Calculated properties

Task: estimate the HSE06@PBE result for Li$_{2}$Sr$_{2}$Mg$_{2}$O$_{5}$ in #164.
Answer: calculated band gap E$_{g}$ 5.03 eV

Q: What does PET-MAD-S 1.6 (machine-learned potential) give for SiGe in P-3m1?
A: The stiffness matrix element C44 is 42.27 GPa, the Poisson's ratio (Hill) is 0.233, the H$_{V}$ (empirical estimate) is 7.548 GPa, the aggregate compressional wave velocity V$_{P}$ is 6.064 km/s, the transverse elastic wave velocity in the polycrystal is 3.578 km/s and the elastic-constant Debye temperature T$_{D}$ is 425.0 K.

Q: What does DFT (PBE) give for Si$_{5}$P$_{6}$O$_{25}$ in #148 (+2.4% biaxial strain in the (0001) plane)?
A: The strain energy per atom is 5.469 meV atom⁻¹ and the average in-plane stress (tensile positive) is 2.998 GPa.

Q: What does PBE0@PBE give for InAlN2 in R3m?
A: The calculated band gap E$_{g}$ is 2.37 eV.
In the lab, Al0.5In0.5N (alloy, wurtzite, P63mc) shows an optical gap of 2.56 eV (film, sputtered on sapphire, degenerate n-type 10^20-10^21 cm-3, Burstein-Moss shifted).

Q: What does DFT (PBE) give for ScCu$_{2}$InO$_{4}$ in #164 (+2% uniaxial strain along [1-100])?
A: The strain energy per atom is 2.331 meV atom⁻¹ and the tension-positive uniaxial stress is 2.824 GPa.

Q: What does DFT (PBE) give for FeCoPtNi in #47 (+0.8% biaxial strain in the (001) plane)?
A: The net magnetization is 1.40 μB/atom.
Measurements on unstrained Fe0.25Co0.25Ni0.25Pt0.25 (alloy, Fm-3m) find a saturation moment per atom of 1.464 μB (magnetization isotherm at 50 K).

Task: estimate the DFT (PBEsol) result for Sr$_{2}$HfTiO$_{6}$ in #87.
Answer: volumetric mass density 6.549 g/cm^3, mean nearest-neighbor separation 2.095 Å, lattice parameter a 5.599 Å, c lattice constant 8.050 Å and average distance from the Hf site to its 6 nearest neighbors 2.064 Å

Task: estimate the DFT (PBEsol) result for Cu$_{4}$MgSi in #187 (at 10 GPa).
Answer: mean density of states in a window of roughly ±0.2 eV centred on E$_{F}$ 0.140 states/eV per atom

Task: estimate the MACE-MPA-0 (machine-learned potential) result for InGa$_{2}$AlS$_{6}$ in #8.
Answer: lowest zone-centre optic mode frequency (negative when imaginary) 48.87 cm^-1

Q: What does DFT (PBEsol) give for GeSiO$_{4}$ in #20?
A: The harmonic average of the effective mass of holes over crystal directions is 2.574 mₑ.

Q: What does LAK give for ZnPbS$_{2}$ in #99 (at 4 GPa) (remark: doubtful)?
A: The mean density of states in a window of roughly ±0.2 eV centred on E$_{F}$ is 0.051 states/eV per atom.

Q: What does r2SCAN meta-GGA give for PdSi in #129?
A: The calculated band gap E$_{g}$ is 0.00 eV.
In experiments on PdSi (B31, Pnma), the band gap is 0 eV (a metal, no gap).

Task: estimate the DFT (PBE) result for AuFeOTe in #67 (-2.25% biaxial strain in the (001) plane, other dimensions held) (remark: doubtful: the average over energy may be far from the value at the Fermi level itself, and can even change the other way).
Answer: mean density of states in a window of roughly ±0.4 eV centred on E$_{F}$ 0.714 states/eV per atom

Task: estimate the MACE-MPA-0+D3(BJ) (machine-learned potential) result for Li$_{3}$TaNb$_{2}$O$_{9}$ in #8.
Answer: E$_{f}$ -2.64 eV atom⁻¹

Q: What does DFT (PBEsol) give for GaAlAs$_{2}$ in #156 (on the lattice of GaAlP2)?
A: The electron band mass is 0.32 mₑ.

Task: estimate the r2SCAN meta-GGA result for Zr3Al in P63/mmc.
Answer: mean density of states in a window of roughly ±0.2 eV centred on E$_{F}$ 0.809 states/eV per atom

Q: What does DFT-LDA give for Ca2VN3 in C2/c (+2.25% biaxial strain in the (001) plane, other dimensions held)?
A: The calculated E$_{g}$^dir is 1.752 eV.

Q: What does PBE0 give for Cs$_{2}$CuGaCl$_{6}$ in #164?
A: The calculated E$_{g}$^dir is 3.472 eV.

Task: estimate the PET-OMat-S (machine-learned potential) result for TeMoO6 in Pmm2 (at 3 GPa).
Answer: atomic volume 13.8 Å3/atom

Q: What does BLYP give for Ca$_{2}$GeO$_{4}$ in #55 (remark: doubtful: it includes the strain energy of another functional's geometry)?
A: The E$_{f}$ is -2.53 eV atom⁻¹.

Q: What does PBE+D3(BJ) give for cubic CsPbF$_{3}$?
A: The atomic volume is 23.4 Å3/atom.
When it is measured, the volume is 22.12 Å³/atom (diffraction).

Task: estimate the DFT-LDA result for CdCuO$_{2}$ in #160 (+0.5% uniaxial strain along [0001]).
Answer: mean density of states in a window of roughly ±0.2 eV centred on E$_{F}$ 0.817 states/eV per atom, Fermi velocity averaged over the Fermi surface 1.902 10⁵ m/s and maximum site-projected spin moment 0.000 Bohr magnetons

Q: What does SevenNet-0 (machine-learned potential) give for W3Mo2C5 in Cm (-1.5% biaxial strain in the (100) plane)?
A: The strain energy per atom is 8.501 meV atom⁻¹ and the average in-plane stress (tensile positive) is -8.769 GPa.

Q: What does DFT (PBE) give for CrB-type HfAl in Cmcm (at 20 GPa)?
A: The mean density of states in a window of roughly ±0.2 eV centred on E$_{F}$ is 0.523 states/eV per atom and the Fermi velocity averaged over the Fermi surface is 4.898 10⁵ m/s.